DFT (PBE) run on MoReS2Te2 (Imm2), +1% biaxial strain in the (001) plane (remark: doubtful) finished: D(E) averaged from about 0.4 eV below to about 0.4 eV above EF = 0.396 states/eV per atom
DFT (PBE) run on CrFeCuGa (#99), under 4 GPa pressure finished: D(E) averaged from about 0.4 eV below to about 0.4 eV above EF = 0.787 states/eV per atom, largest on-site spin moment = 3.029 μ_B
DFT (PBEsol) run on Ge3Sb2Se3Te3 (#12) finished: D(E) averaged from about 0.4 eV below to about 0.4 eV above EF = 0.268 states/eV per atom
DFT-LDA run on TiV3Co4Si4 (#6), under uniaxial strain of -1.6% in the [100] direction finished: D(E) averaged from about 0.4 eV below to about 0.4 eV above EF = 0.785 states/eV per atom
PBE+D3(BJ) run on VPtS2Se2 (#156) finished: D(E) averaged from about 0.4 eV below to about 0.4 eV above EF = 0.464 states/eV per atom, spin polarization around the Fermi energy = 61.49 %, largest on-site spin moment = 1.223 μ_B
DFT (PBEsol) run on FePt3 (#123), +1.5% equibiaxial strain in (001) finished: D(E) averaged from about 0.4 eV below to about 0.4 eV above EF = 0.930 states/eV per atom, largest on-site spin moment = 3.211 μ_B, energy difference ΔE with respect to the unstrained lattice = 5.390 meV per atom, average in-plane stress (tensile positive) = 3.901 GPa [experiment: unstrained FePt3 (Pm-3m): ordered moment 3.3 μB (for Fe, neutron diffraction)]
DFT-LDA run on Nb5Si3 (P63/mcm) finished: D(E) averaged from about 0.4 eV below to about 0.4 eV above EF = 0.681 states/eV per atom
DFT-LDA run on Fe4SnGe7 (Amm2), +1% biaxial strain in the (100) plane finished: D(E) averaged from about 0.4 eV below to about 0.4 eV above EF = 0.543 states/eV per atom, spin polarization around the Fermi energy = -24.97 %, largest on-site spin moment = 1.519 μ_B
DFT (PBE) run on Li2Cr3SeO8 (#166) (remark: doubtful) finished: D(E) averaged from about 0.4 eV below to about 0.4 eV above EF = 0.128 states/eV per atom, spin polarization around the Fermi energy = 99.96 %
r2SCAN meta-GGA run on CsMn2P2 (#139), ferromagnetic finished: D(E) averaged from about 0.4 eV below to about 0.4 eV above EF = 0.516 states/eV per atom, spin polarization around the Fermi energy = -41.80 %, largest on-site spin moment = 2.031 μ_B [experiment: CsMn2P2 (I4/mmm): ordered moment 2.94 μB (for Mn, 3.5 K, neutron powder diffraction)]
LDA+U run on Li2FeO3 (#12) finished: D(E) averaged from about 0.4 eV below to about 0.4 eV above EF = 0.287 states/eV per atom, spin polarization around the Fermi energy = 100 %, largest on-site spin moment = 3.638 μ_B
DFT (PBEsol) run on ordered In0.5Ga0.5Se0.5Te0.5 (#127) finished: D(E) averaged from about 0.4 eV below to about 0.4 eV above EF = 0.074 states/eV per atom
DFT (PBE) run on La4C2N5 (C2/m) finished: D(E) averaged from about 0.4 eV below to about 0.4 eV above EF = 0.261 states/eV per atom
DFT-LDA run on Si6C5Ge (P3m1) finished: D(E) averaged from about 0.4 eV below to about 0.4 eV above EF = 0.152 states/eV per atom
DFT (PBE) run on NiIr (#227) (remark: doubtful: the average over energy may be far from the value at the Fermi level itself, and can even change the other way) finished: D(E) averaged from about 0.4 eV below to about 0.4 eV above EF = 1.427 states/eV per atom
vdW-DF-cx run on V3Se4 (C2/m), no spin finished: D(E) averaged from about 0.4 eV below to about 0.4 eV above EF = 0.836 states/eV per atom